SCAN gives a (0001) film of Al2O3 (about 9 Å thick, with Ga for the outermost Al) an EA of 2.16 eV.
HSE06@PBE predicts that a (112̄0)-oriented surface of potassium hexafluorobromate(V) (R3̄, #148) (11.3 Å slab) has an EA of 4.36 eV.
When the (10-10) surface of ZnO (P63mc) is measured, the electron affinity is 4.6 eV ((10-10) face). PBEsol gives a (101̄0)-oriented surface of wurtzite zinc monoxide (P6₃mc, #186) (5.6 Å slab) an EA of 4.60 eV.
HSE06@PBE gives a (112̄0)-oriented surface of NbTaLi₂O₆ (R3̄, #148) (5.2 Å slab) (remark: doubtful: the cells may differ in a second way, such as a distortion that only some of them made, so their differences needn't come from the stated change) an EA of 2.25 eV.
PBEsol gives the (11-20) surface of SnZnSeTe (R3m) (8.1 Å film) an EA of 3.73 eV.
r²SCAN predicts that a (100)-oriented surface of byströmite (magnesium antimonate) (4.7 Å slab) has an EA of 6.02 eV.
optB88-vdW gives a (010)-oriented surface of ordered Mg₀.₅Zn₀.₅O (Cm, #8) (5.0 Å slab) an EA of 3.35 eV.
Measurements on Y2O3 (Ia-3) find an electron affinity of 1.84 eV. PBE0@PBE predicts that the (010) surface of Y2O3 (Pccn) (6.1 Å film) has an EA of 2.25 eV.
PBEsol gives a (100)-oriented surface of ordered In₀.₅Al₀.₅P (P4̄m2, #115) (10.0 Å slab) an EA of 4.52 eV.
PBEsol gives a (100) thin film of hafnium(IV) oxide (thickness t ≈ 12 Å) an EA of 3.73 eV.
LDA gives the (11-20) surface of CdMgSSe (R3m) (6.2 Å film) an EA of 3.93 eV.
When TiO2 (rutile, P42/mnm) is measured, the electron affinity is 4 eV. revPBE gives the (100) surface of TiO2(B) (C2/m) (11.7 Å film) an EA of 4.52 eV.
r²SCAN gives a nanosheet of SnTiHf₂S₈ (Cm, #8) (1L nanosheet) an EA of 5.70 eV.
HSE06@PBE predicts that a nanosheet of Bi₂Sb₂SeTe₅ (C2/m, #12) (3 layers thick) has an EA of 4.42 eV.
r2SCAN+D3(BJ) gives a nanosheet of WSeTe (Pnma, #62) (2 layers thick) an EA of 3.64 eV.
HSEsol predicts that a nanosheet of ordered BiBr₀.₅I₂.₅ (Cm, #8) (2 layers thick) (remark: doubtful) has an EA of 4.13 eV.
MS2 gives a (110)-oriented surface of calcium chromate(VI) (I4₁/amd, #141) (10.4 Å slab) (remark: doubtful) an EA of 5.29 eV.
PBEsol predicts that a (001)-oriented surface of tetragonal tin difluoride (6.1 Å slab) has an EA of 2.75 eV.
HSE06@PBE predicts that a (001)-oriented surface of elemental silicon (C2/m, #12) (H-terminated 11.1 Å slab) has an EA of 3.58 eV.
PBEsol predicts that the (100) surface of lautite (CuAsS) (Pnma) (11.3 Å film) has an EA of 4.22 eV.
PBEsol+D3(BJ) predicts that a (010)-oriented surface of ordered Mg₀.₇₅Zn₀.₂₅O (C2/m, #12) (6.0 Å slab) has an EA of 2.94 eV.
PW91 predicts that a (0001)-oriented surface of α-quartz germanium(IV) oxide (7.7 Å slab) has an EA of 5.73 eV.
PBE+D3(BJ) predicts that a sheet of PtSSe (P21/m) (3 layers) has an EA of 4.74 eV.
PBE predicts that the (100) surface of CsCNO (Pnma) (3.9 Å film) has an EA of 0.49 eV.
WC gives a (001)-oriented surface of ordered Zr₀.₅Ti₀.₅O₂ (P2/c, #13) (10.2 Å slab) an EA of 3.59 eV.
PBE predicts that a (100)-oriented surface of ordered Ga₀.₅Al₀.₅As (C2, #5) (20.3 Å slab) has an EA of 4.11 eV.
PBE predicts that a (100)-oriented surface of orthorhombic magnesium germanium nitride (Pna2₁, #33) (11.0 Å slab) has an EA of 3.43 eV.
As measured, Ta2O5 (phase not stated) has an electron affinity of 3.3 eV. r²SCAN gives a (010)-oriented surface of ditantalum pentoxide (Cmmm, #65) (13.0 Å slab) an EA of 4.49 eV.
HSE06 gives a (110) film of GaSb (about 9 Å thick, with As for the outermost Sb) an EA of 3.83 eV.
HSE06 predicts that a sheet of ZrSnSeS3 (remark: doubtful) has an EA of 6.20 eV.
PBE predicts that a (010)-oriented surface of SnPb₂S₂Se (Cm, #8) (8.5 Å slab) has an EA of 3.36 eV.
Measurements on MoO3 (Pnma) find an electron affinity of 6.4 eV. RPBE gives a nanosheet of alpha-molybdic anhydride (Pnma, #62) (1L nanosheet) an EA of 6.66 eV.